Computed values

Experiment gives CrSi (P213) a formation enthalpy of -53.3 kJ/mol (298 K, Knudsen effusion mass spectrometry). With r²SCAN, we obtain for chromium monosilicide (Pm-3m, no. 221) (remark: doubtful) a formation enthalpy of 0.03 eV per atom. With PBEsol, we obtain for MgCaPH (P6_3mc, no. 186) a calculated bandgap energy of 1.06 eV. Calculations on Ga4CuIr3La2 (P-4m2, no. 115) (under biaxial strain of -1% in the (110) plane) with HSE06 yield a cell volume per atom of 18.9 Å³ per atom. With r2SCAN+rVV10, we obtain for Zr2B3 (Cmcm, no. 63) a formation enthalpy of -0.96 eV per atom. With r²SCAN, we obtain for Ba3GaAlSn2 (Imm2) a formation enthalpy of -0.70 eV per atom. With r2SCAN+rVV10, we obtain for BiScS3 (R3c, no. 161) (under biaxial strain of -1% in the (0001) plane) an effective mass of electrons of 0.70 mₑ. Experiment gives SiAs (C2/m) a band gap of 1.45 eV (powder, diffuse reflectance). Calculations on silicon monoarsenide (R3m, no. 160) with B1WC yield a calculated bandgap energy of 0.94 eV. With LDA, we obtain for SnBr2 (P-3m1) a bulk modulus K of 19 GPa. With HSE06, we obtain for CdGe2ZnO4 (Imm2, no. 44) (at the lattice parameters of CdSn2ZnO4) a calculated bandgap energy of 1.84 eV. Calculations on HgNiCe (P-62m, no. 189) with r²SCAN yield a DOS within ~0.2 eV of EF of 1.387 states/eV per atom. With r²SCAN, we obtain for Au3PdSr4 (Pmm2, no. 25) (+1.5% axial strain in the [001] direction) a cell volume per atom of 29.2 Å³ per atom. Calculations on FeRuP4 (P2/m, no. 10) (under biaxial strain of -1% in the (001) plane) with r²SCAN yield a cell volume per atom of 13.4 Å³ per atom. Calculations on PtMoSi (Cmmm, no. 65) with RPA@r2SCAN yield a formation enthalpy of -0.19 eV per atom. Calculations on GaNi5Se2 (I4/mmm, no. 139) (under biaxial strain of -3% in the (001) plane) with HSE06 yield a DOS within ~0.2 eV of EF of 0.253 states/eV per atom. With PET-MAD-S 1.6 (machine-learned potential), we obtain for Rb2MgGeS4 (I-42m) a bulk modulus K of 27 GPa. Calculations on Hg2U (P6/mmm, no. 191) (under biaxial strain of +3.6% in the (0001) plane) with MACE-MPA-0 (machine-learned potential) yield a ΔE vs. the undeformed cell of 26.48 meV atom⁻¹ and a half-trace of the in-plane stress tensor (compression negative) of 4.653 GPa. With LDA, we obtain for MoSeTe (Cm, no. 8) (under biaxial strain of -1% in the (100) plane) a calculated minimum direct band gap of 0.882 eV. Calculations on Pd5ZnBi (P4/mmm) (+2% biaxial strain in the (001) plane) with r²SCAN yield a calculated bandgap energy of 0.00 eV. With LDA, we obtain for CoCsC4O4 (I-4, no. 82) a cell volume per atom of 16.1 Å³ per atom. Calculations on PdSe5 (C2/m, no. 12) with WC (remark: doubtful: it includes the strain energy of another functional's geometry) yield a formation enthalpy of -0.13 eV per atom. With WC, we obtain for Zr4N3 (C2/m, no. 12) a DOS within ~0.2 eV of EF of 0.378 states/eV per atom. Calculations on PtTe (P6_3/mmc, no. 194) with r²SCAN yield a DOS within ~0.2 eV of EF of 0.523 states/eV per atom and an avg. Fermi velocity vF of 6.752 10⁵ m/s. Calculations on SrAg2SiTe3Se (P1) with MACE-MPA-0+D3(BJ) (machine-learned potential) (remark: without LO-TO splitting) yield a highest Γ-point phonon frequency of 366 1/cm. Calculations on Zr4HfSiN2 (P-6m2) with HSE06 yield a calculated bandgap energy of 0.00 eV.